Computed values

At the r2SCAN meta-GGA level, tetragonal Au1 Pt2 Zn1 (P4/mmm, #123) shows an E_f of -0.30 eV per atom.
According to r2SCAN meta-GGA, orthorhombic Ba2 Ga1 Te5 Y1 (Cmc2₁, #36) has an E_f of -1.55 eV per atom.
At the HSE06 hybrid DFT level, monoclinic Cu2 Mg1 O8 P2 (P2₁/c, #14) shows an E_f of -2.03 eV per atom.
At the r2SCAN meta-GGA level, monoclinic Co2 Fe8 Ga1 (C2/m, #12) shows an E_f of -0.09 eV per atom.
At the r2SCAN+rVV10 level, monoclinic Cs1 S3 Si1 Tl1 (C2/m, #12) shows an E_f of -1.03 eV per atom.
At the r2SCAN+rVV10 level, TlPbPS4 (Pnma) shows an E_f of -0.55 eV per atom.
At the HSE06 hybrid DFT level, tetragonal Nd1 O1 Sb1 Zn1 (P4/nmm, #129) shows an E_f of -1.78 eV per atom.
According to r2SCAN meta-GGA, LaTiN2 (Pmmn) has an E_f of -1.72 eV per atom.
At the HSE06 hybrid DFT level, tetragonal Ag2 O5 Sr3 (I-4m2, #119) shows an E_f of -1.59 eV per atom.
Experimentally, Mo1 O3 (molybdite, Pnma) has a formation enthalpy of -745.2 kJ/mol, or -1.931 eV/atom (298 K). According to DFT (PBEsol), orthorhombic Mo1 O3 (Pbcn, #60) has an E_f of -1.98 eV per atom.
At the r2SCAN meta-GGA level, Li3VS4 (P-43m) shows an E_f of -1.26 eV per atom.
At the DFT (PBEsol) level, orthorhombic La3 Sb1 Se2 (Immm, #71) shows an E_f of -1.76 eV per atom.
Measurements on SrCeO3 (Pnma) find a formation enthalpy of -1687 kJ/mol (298.15 K, solution calorimetry in HCl + KI). According to DFT (PBEsol), perovskite SrCeO₃ has an E_f of -3.22 eV per atom.
According to r2SCAN meta-GGA, triclinic Ag1 In1 S5 Zn3 (P1, #1) has an E_f of -0.81 eV per atom.
At the r2SCAN+rVV10 level, Sc2SiS (R-3m) shows an E_f of -1.45 eV per atom.
According to r2SCAN+rVV10, cubic In1 Th3 (Pm-3m, #221) has an E_f of -0.22 eV per atom.
At the r2SCAN meta-GGA level, hexagonal Al3 Sb3 Zr10 (P-62m, #189) shows an E_f of -0.65 eV per atom.
According to r2SCAN+U, monoclinic Fe2 O10 P3 (P2₁/m, #11) has an E_f of -2.25 eV per atom.
At the r2SCAN meta-GGA level, hexagonal Ba3 O1 (P6₃/mcm, #193) shows an E_f of -1.32 eV per atom.
According to r2SCAN+U, rhombohedral O6 V1 Y3 (R-3, #148) has an E_f of -3.60 eV per atom.
According to r2SCAN+rVV10, monoclinic Sc1 Te3 (P2₁/m, #11) has an E_f of -0.80 eV per atom.
According to r2SCAN+rVV10, rhombohedral Br6 Gd1 K1 Na2 (R3, #146) has an E_f of -1.95 eV per atom.
According to r2SCAN meta-GGA, orthorhombic Ag2 O8 Sr5 (Immm, #71) has an E_f of -2.09 eV per atom.
According to r2SCAN+rVV10, Ca2YAu3 (Cmmm) has an E_f of -0.83 eV per atom.
According to HSE06 hybrid DFT, tetragonal Ga2 Sn1 Te1 (I-42d, #122) has an E_f of -0.20 eV per atom.
At the r2SCAN meta-GGA level, orthorhombic Ba1 O5 Y2 Zn1 (Pnma, #62) shows an E_f of -3.16 eV per atom.
According to r2SCAN+rVV10, Sc5Sb4S (I4/m) has an E_f of -1.30 eV per atom.
At the r2SCAN meta-GGA level, rhombohedral Ga3 O6 Si1 (R-3, #148) shows an E_f of -1.97 eV per atom.
According to r2SCAN meta-GGA, rhombohedral Co1 Fe6 (R-3m, #166) has an E_f of -0.07 eV per atom.
According to optB86b-vdW, orthorhombic Al1 C1 Y1 (Cmcm, #63) has an E_f of -0.31 eV per atom.
At the r2SCAN+U level, orthorhombic Mn1 O4 Rb2 (Pnma, #62) shows an E_f of -1.69 eV per atom.
According to r2SCAN meta-GGA, rhombohedral C2 Sc1 W1 (R-3m, #166) has an E_f of -0.48 eV per atom.